DFT results

Within SevenNet-0 (machine-learned potential), monoclinic Ge2 S1 Se3 (C2) is found to have an average volume per atom of 28.3 Å³/atom. Within PET-OMAD-S (machine-learned potential), Ge2C (P-3m1) is found to have an average volume per atom of 15.1 Å³/atom. Within GFN1-xTB (tight binding), hcp Cu (P63/mmc) (+3% biaxial strain in the (11-20) plane) is found to have an average volume per atom of 14.5 Å³/atom. In experiments on unstrained Cu (Fm-3m), the volume is 11.81 Å³/atom (diffraction). Within GFN1-xTB (tight binding), monoclinic Bi4 S1 Se2 Te3 (Pm) (under uniaxial strain of -2% in the [001] direction) is found to have an average volume per atom of 27.1 Å³/atom. Within DFT (PBEsol), Ir7Ni (C2/m) (+1.2% biaxial strain in the (100) plane) is found to have an average volume per atom of 13.9 Å³/atom. Within r2SCAN meta-GGA, rhombohedral C2 N5 Ti5 V2 (R3m) (+3% (0001) biaxial strain) is found to have an average volume per atom of 9.8 Å³/atom. Within EAM (force field), rhombohedral Co1 Pd1 (R-3m) is found to have an average volume per atom of 13.2 Å³/atom. orthorhombic N2 Ta1 Ti1 (Imm2) was studied in r2SCAN meta-GGA, where its average volume per atom equals 10.3 Å³/atom. tetragonal Hf2 O6 Pb1 Sr1 (P4/mmm) was studied in r2SCAN meta-GGA, where its average volume per atom equals 14.0 Å³/atom. Within LAK, simple cubic Bi is found to have an average volume per atom of 37.9 Å³/atom. Measurements on Bi (R-3m) find a volume of 35.38 Å³/atom (diffraction). hexagonal Nb1 Ti9 (P-6m2) (under uniaxial strain of +3% in the [0001] direction) was studied in DFT (PBEsol), where its average volume per atom equals 17.0 Å³/atom. Within DFT (PBEsol), tetragonal Ag2 P2 Y1 (I4/mmm) is found to have an average volume per atom of 17.9 Å³/atom. Within DFT (PBEsol), trigonal C1 N3 Nb1 W3 (P3m1) is found to have an average volume per atom of 10.3 Å³/atom. rock-salt LaS (Fm-3m) was studied in DFT (PBEsol), where its average volume per atom equals 24.5 Å³/atom. In experiments on LaS (Fm-3m), the volume is 25.08 Å³/atom (diffraction). Within MACE-MPA-0 (machine-learned potential), trigonal C3 Ge3 Pb1 Si5 (P3m1) is found to have an average volume per atom of 17.1 Å³/atom. monoclinic Cd1 Hf1 O7 Si2 (C2) (-1.6% (100) biaxial strain) was studied in PET-OMat-S (machine-learned potential), where its average volume per atom equals 12.4 Å³/atom. Within CHGNet 0.3.0 (machine-learned potential), tetragonal O2 Pd1 (I4_1/amd) (under uniaxial strain of -1.5% in the [001] direction) is found to have an average volume per atom of 13.0 Å³/atom. Within PET-OMat-S (machine-learned potential), hexagonal P1 W1 (P-6m2) is found to have an average volume per atom of 14.6 Å³/atom. Experimentally, P1 W1 (Pnma) has a volume of 14.39 Å³/atom (diffraction). Within PET-OMat-S (machine-learned potential), Fe4CoPt2Ni (Cm) (-2.25% biaxial strain in the (001) plane) is found to have an average volume per atom of 12.4 Å³/atom. hexagonal Ga1 In1 Se3 (P6_3/mmc) was studied in DFT (PBEsol), where its average volume per atom equals 24.7 Å³/atom. Within PET-OMat-S (machine-learned potential), rhombohedral Co1 Ge2 Pd1 Si2 (R-3m) is found to have an average volume per atom of 15.6 Å³/atom. monoclinic Br2 Fe1 Ni1 P2 (Pm) (-3.6% (001) biaxial strain) was studied in DFT (PBEsol), where its average volume per atom equals 15.9 Å³/atom. Within GFN1-xTB (tight binding), monoclinic Ge1 N8 Si4 Zr1 (Pm) is found to have an average volume per atom of 12.0 Å³/atom. trigonal N2 Nb1 Ta1 (P3m1) was studied in DFT-LDA, where its average volume per atom equals 12.6 Å³/atom.